Simulation summary

3R-zirconium(II) chloride / r2SCAN+D4 / static k value 9.1
MgS (magnesium monosulfide) in F$\bar{4}$3m / DFT-r2SCAN / V/N 22.7 A^3/atom [lab value: MgS (Fm-3m): volume = 17.61 Å³/atom (diffraction)]
Ac2GaRhO6 in R-3 / DFT-HSE06 / computed E$_g$ (direct) 2.76 eV
Cs$_2$HfSe$_2$S in C222$_1$ / r2SCAN+rVV10 / magnetic moment 0.00 μ_B/atom